DFT results

Within r2SCAN, Hf2GeN4 (space group I-42d) (+1.2% strain applied along the [001] axis) (remark: without LO-TO splitting) is found to have a highest phonon wavenumber at q = 0 (without LO–TO splitting) of 791 cm^-1.
Within r2SCAN, the Nb-W compound Nb6W (space group C2/m) is found to have an atomic volume of 18 A^3/atom.
ScBi3Se2Te4 (space group Pm) was studied in mTASK, where its effective mass of electrons equals 0.28 m_e.
lutetium titanium tantalum oxide (LuTi2TaO8) (space group I-4m2) was studied in r2SCAN, where its atomic volume equals 12 A^3/atom.
Sr4SiGeO8 (space group F222) (sheared by +2.25% between the [100] and [001] axes) was studied in HSE06, where its mean nearest-neighbour (NN) spacing equals 1.924 Å, its shortest O–X distance (X in the first shell) equals 1.647 Å and its maximum distance from O to its first-shell neighbors equals 1.759 Å.
the Ag-Al compound AgAl (space group Pmma) was studied in PBEsol, where its atomic volume equals 16 A^3/atom. In the lab, AgAl (R-3m) shows a volume of 17.18 Å³/atom (diffraction).
Within PBEsol, MgCdZn2Te4 (space group Amm2) (remark: doubtful) is found to have a static εr of 11.
the Y-Pd-Zn-Ga compound YPd2ZnGa2 (space group P-3m1) was studied in PET-OMat-S (machine-learned potential), where its elastic tensor component C44 equals 36.11 GPa, its Poisson's ratio (Voigt–Reuss–Hill average) equals 0.365, its polycrystalline P-wave velocity equals 4.128 km s⁻¹, its transverse acoustic velocity vT in polycrystalline form equals 1.902 km s⁻¹ and its elastic Debye temperature θD equals 243.8 K.